Calculated properties

According to MACE-MPA-0 (machine-learned potential), ordered AlP0.8Sb0.2 [I-4] has a heat of formation of -0.51 eV per atom.

As measured, unstrained NbNi3 (Pmmn) has a volume of 12.44 Å³/atom (diffraction). According to GGA-PBEsol, NbNi3 [Pmmn] (-1.2% biaxial strain in the (010) plane) has a mean atomic volume of 11.7 Å^3/atom.

According to PW91, Al3As2Sb [P3m1] has a CBM effective mass of 0.11 m_0.

Measurements on Mg0.5Zn0.5O (alloy, P63mc) find a band gap of 4.5 eV (film). According to HSE06@PBE, ordered Mg0.5Zn0.5O [P3m1] (-4.5% biaxial strain in the (0001) plane, other dimensions held) has a computed smallest valence-to-conduction band gap at the same k-point of 3.861 eV.